r2SCAN+rVV10 gives C6H18I4N2Pb (P21/c, no. 14) a volume per atom of 13.5 Å³/atom.
r2SCAN gives Nb4InC2Bi (P-6m2) a volume per atom of 16.3 Å³/atom.
r2SCAN predicts that V4C (I41/amd) has a volume per atom of 11.8 Å³/atom.
r2SCAN gives Gd6NiSi2S14 (P3, no. 143) a volume per atom of 21.0 Å³/atom.
r2SCAN+rVV10 gives Na3IrBr6 (P21/c) a volume per atom of 25.6 Å³/atom.
r2SCAN predicts that NiAs-type manganese antimonide (P63/mmc, no. 194) has a volume per atom of 21.6 Å³/atom. Experimentally, it has a volume of 21.26 Å³/atom (diffraction).
r2SCAN gives BaAu4In2 (I4/mcm) a volume per atom of 23.5 Å³/atom.
r2SCAN gives TiNbNi (Fddd) a volume per atom of 15.1 Å³/atom.
r2SCAN gives Na3AlS3 (P21/c) a volume per atom of 22.0 Å³/atom. Experiment gives it a volume of 22.22 Å³/atom (diffraction).
r2SCAN+U+rVV10 predicts that TlAgMnCl6 (P312, no. 149) has a volume per atom of 23.8 Å³/atom.
r2SCAN gives Y3CuGa2Al3 (P-62m, no. 189) a volume per atom of 19.8 Å³/atom.
r2SCAN+rVV10 predicts that Cs2HgUCl6 (P21/m) has a volume per atom of 35.6 Å³/atom.
r2SCAN+rVV10 predicts that C8H8HoNO9 (P-1, no. 2) has a volume per atom of 9.6 Å³/atom.
r2SCAN predicts that ZrTi2Sn (Cmcm, no. 63) has a volume per atom of 20.1 Å³/atom.
r2SCAN predicts that Ni5Cu2Al (I4/mmm, no. 139) has a volume per atom of 10.9 Å³/atom.
r2SCAN gives Zr3OsCu (Cmcm, no. 63) a volume per atom of 18.6 Å³/atom.